Calculated properties

hexagonal BaAu2 (P6/mmm, No. 191) (+1% (10-10) biaxial strain) was studied in DFT (PBEsol), where its atomic volume equals 27.4 Å³/atom. As measured, unstrained BaAu2 (P6/mmm) has a volume of 27.44 Å³/atom (diffraction).
trigonal GaAl2P2As (P3m1, No. 156) was studied in GFN1-xTB (tight binding), where its atomic volume equals 21.9 Å³/atom.
alpha-Ta (at a pressure of 12 GPa) was studied in DFT (PBEsol), where its atomic volume equals 16.8 Å³/atom. In experiments on Ta (Im-3m) at ambient pressure, the volume is 18.01 Å³/atom (diffraction).
wurtzite AlN was studied in AM05, where its atomic volume equals 10.5 Å³/atom. When it is measured, the volume is 10.43 Å³/atom (diffraction).
Within SCAN, ZnO (F-43m) (-0.75% biaxial strain in the (001) plane) is found to have an atomic volume of 11.7 Å³/atom. Measurements on unstrained ZnO (P63mc) find a volume of 11.90 Å³/atom (298 K, diffraction).
beta-Sn (I41/amd) (at 1.5 GPa) was studied in PBE+D3(BJ), where its atomic volume equals 27.0 Å³/atom. As measured, Sn (I41/amd) at ambient pressure has a volume of 27.06 Å³/atom (298 K, diffraction).
Within r2SCAN meta-GGA, cubic Cs2RbBiCl6 (Fm-3m, No. 225) is found to have an atomic volume of 38.5 Å³/atom.
Within PET-OMat-S+D3(BJ) (machine-learned potential), cubic GaAs (at a pressure of 1 GPa) is found to have an atomic volume of 22.6 Å³/atom. Measurements on GaAs (F-43m) at ambient pressure find a volume of 22.59 Å³/atom (diffraction).
Within DFT (PBE), cubic K2S (Fm-3m, No. 225) (uniaxial strain ∥ [111]: +1%) is found to have an atomic volume of 34.9 Å³/atom. In experiments on unstrained K2S (Fm-3m), the volume is 33.65 Å³/atom (diffraction).
Within CHGNet 0.3.0 (machine-learned potential), zinc-blende SiGe (F-43m) (-0.5% biaxial strain in the (001) plane) is found to have an atomic volume of 22.1 Å³/atom.
Within EAM (force field), hexagonal ZrTaCu2 (P-6m2, No. 187) (remark: doubtful: it relaxed to a cell whose proportions differ from the given one's by over 8%) is found to have an atomic volume of 15.6 Å³/atom.
Within PW91, α-GeTe (R3m) (-2% biaxial strain in the (0001) plane) is found to have an atomic volume of 27.5 Å³/atom. In the lab, unstrained GeTe (Fm-3m) shows a volume of 27.27 Å³/atom (diffraction).
B2 PdCu was studied in PET-OMAD-S (machine-learned potential), where its atomic volume equals 13.0 Å³/atom. Measurements on it find a volume of 13.34 Å³/atom (diffraction).
tetragonal Sc2InN3 (I4/mmm, No. 139) (uniaxial strain ∥ [001]: -1.2%) was studied in PET-OMAD-S (machine-learned potential), where its atomic volume equals 11.6 Å³/atom.
tetragonal Ti2Ag (I4/mmm, No. 139) was studied in DFT (PBEsol), where its atomic volume equals 16.6 Å³/atom.
Within r2SCAN meta-GGA, AlB2-type TaB2 is found to have an atomic volume of 9.1 Å³/atom. As measured, it has a volume of 8.98 Å³/atom (diffraction).
monoclinic ordered Ta0.25Nb0.75P (C2, No. 5) was studied in PET-OMAD-S (machine-learned potential), where its atomic volume equals 15.5 Å³/atom.
GeSi3 (P-4m2) was studied in r2SCAN meta-GGA, where its atomic volume equals 20.8 Å³/atom.
Within DFT (PBEsol), tetragonal KLiSe (P4/nmm, No. 129) is found to have an atomic volume of 23.8 Å³/atom. Experiment gives KLiSe (P4/nmm) a volume of 24.62 Å³/atom (diffraction).
cubic B4Sb3P (P-43m, No. 215) was studied in PET-OMAD-S (machine-learned potential), where its atomic volume equals 16.0 Å³/atom.
zinc-blende ZnSe (F-43m) (+2.25% biaxial strain in the (001) plane) was studied in Stillinger-Weber (force field), where its atomic volume equals 23.3 Å³/atom. In experiments on unstrained ZnSe (F-43m), the volume is 22.76 Å³/atom (diffraction).
Within DFT (PBEsol), trigonal Mg3Sb2 (P-3m1, No. 164) (uniaxial strain ∥ [11-20]: -1%) is found to have an atomic volume of 25.7 Å³/atom. In experiments on unstrained Mg3Sb2 (P-3m1), the volume is 26.18 Å³/atom (diffraction).
Within PET-OMAD-S (machine-learned potential), 2H-CuGaO2 (P6_3/mmc, No. 194) is found to have an atomic volume of 10.9 Å³/atom. Experimentally, CuGaO2 (R-3m) has a volume of 11.32 Å³/atom (diffraction).
Lu (P63/mmc) (+2% uniaxial strain along [0001]) was studied in PET-OMAD-S (machine-learned potential), where its atomic volume equals 27.4 Å³/atom. In the lab, unstrained Lu (P63/mmc) shows a volume of 29.69 Å³/atom (diffraction).
Within PET-OMat-S (machine-learned potential), BN (F-43m) (-2% biaxial strain in the (111) plane) is found to have an atomic volume of 5.7 Å³/atom. Measurements on unstrained BN (F-43m) find a volume of 5.91 Å³/atom (diffraction).
tetragonal ordered Ga0.5Al0.5N (P4/mmm, No. 123) (-1.2% (001) biaxial strain) was studied in DFT (PBEsol), where its atomic volume equals 8.7 Å³/atom.
Within DFT (PBE), 2H-SiC (-0.5% (10-10) biaxial strain) is found to have an atomic volume of 10.5 Å³/atom. As measured, unstrained SiC (P63mc) has a volume of 10.34 Å³/atom (diffraction).
face-centered cubic Ir (-3% (001) biaxial strain) was studied in DFT (PBEsol), where its atomic volume equals 13.5 Å³/atom. In the lab, unstrained Ir (Fm-3m) shows a volume of 14.15 Å³/atom (diffraction).
defect chalcopyrite CdGa2S4 (at a pressure of 1.5 GPa) was studied in DFT (PBEsol), where its atomic volume equals 21.4 Å³/atom. Measurements on CdGa2S4 (I-4) at ambient pressure find a volume of 22.37 Å³/atom (diffraction).
Within PET-MAD-S 1.6 (machine-learned potential), antifluorite Li2Te (Fm-3m) (+1.2% uniaxial strain along [111]) is found to have an atomic volume of 23.0 Å³/atom. Measurements on unstrained Li2Te (Fm-3m) find a volume of 22.93 Å³/atom (diffraction).
hexagonal ScAuGe (P6_3mc, No. 186) (-1% (0001) biaxial strain) was studied in DFT (PBE), where its atomic volume equals 18.8 Å³/atom. Measurements on unstrained ScAuGe (P63mc) find a volume of 18.34 Å³/atom (diffraction).
B1 SrS (+4.5% (111) biaxial strain) was studied in r2SCAN meta-GGA, where its atomic volume equals 29.1 Å³/atom. Experiment gives unstrained SrS (Fm-3m) a volume of 27.27 Å³/atom (diffraction).